DFT results

LDA run on C15 Ni2Sc, at p = 2.5 GPa finished: cell volume per atom = 13 Å³ per atom [experiment: Ni2Sc (Fd-3m) at ambient pressure: volume 13.72 Å³/atom (diffraction)]
LDA run on trigonal ordered PtS0.2Se1.6Te0.2 (space group P3m1), +2% (0001) biaxial strain finished: D(E) averaged from about 0.4 eV below to about 0.4 eV above EF = 0.329 states/eV per atom
GGA-PBEsol run on HfMoWN3 (space group Imm2) finished: theoretical VBM–CBM gap = 0.0 eV
HSE06 run on trigonal Al3Sr3Si2SbO14 (space group P321), -0.75% (0001) biaxial strain finished: theoretical smallest valence-to-conduction band gap at the same k-point = 6.124 eV, strain energy Es = 0.974 meV atom⁻¹, average in-plane stress (tensile positive) = -1.418 GPa
r²SCAN run on tetragonal ordered Ti0.8Zr0.2Fe (space group P4/mmm) finished: D(E) averaged from about 0.2 eV below to about 0.2 eV above EF = 0.299 states/eV per atom
r²SCAN run on orthorhombic AlHgZr2 (space group Cmmm) finished: density = 8.425 g/cc, average nearest-neighbor distance = 3.011 Å, unit-cell parameter a = 6.023 Å, cell parameter along the b axis = 8.497 Å, unit-cell edge length c = 3.159 Å, minimum pair distance r_min around Hg sites = 3.011 Å
BEEF-vdW run on monoclinic Zn2SrF6 (space group C2/m) (remark: doubtful: it includes the strain energy of another functional's geometry) finished: enthalpy of formation = -3.0 eV atom⁻¹
r²SCAN run on tetragonal Pb2OSe (space group P4/nmm) finished: reciprocal of the direction-averaged inverse hole effective mass = 0.789 m_e
MACE-MPA-0 (machine-learned potential) run on tetragonal Pd12WMg3 (space group P4/mmm), at p = 6 GPa finished: cell volume per atom = 15 Å³ per atom
MACE-MPA-0+D3(BJ) (machine-learned potential) run on Mg3Cd2ZnO6 (space group P3m1) (remark: without LO-TO splitting) finished: highest-frequency Γ mode without LO–TO splitting = 583 1/cm
r²SCAN run on monoclinic Fe3Si4 (space group C2/m), ISPIN = 1 (remark: doubtful) finished: relative energy vs. the run started from ferromagnetic order = 256.6 meV per Fe atom
SG4 run on trigonal In6N3PAs2 (space group P3m1) (remark: doubtful: it includes the strain energy of another functional's geometry) finished: enthalpy of formation = 0.2 eV atom⁻¹
LDA run on orthorhombic Al3Cu2NiZrSc2 (space group Amm2) (remark: doubtful: it includes the strain energy of another functional's geometry) finished: enthalpy of formation = -0.5 eV atom⁻¹
vdW-DF3-opt1 run on hexagonal TiO (space group P-62m), -1.5% (0001) biaxial strain (remark: doubtful: the average over energy may be far from the value at the Fermi level itself, and can even change the other way) finished: D(E) averaged from about 0.2 eV below to about 0.2 eV above EF = 0.161 states/eV per atom
HSE06 run on tetragonal LaSb2 (space group P4/nmm) finished: theoretical VBM–CBM gap = 0.0 eV [experiment: LaSb2 (Cmce): band gap 0 eV (a metal, no gap)]
rVV10 run on triclinic C5H8BrIN2OSe (space group P-1) finished: bulk modulus B0 = 15 GPa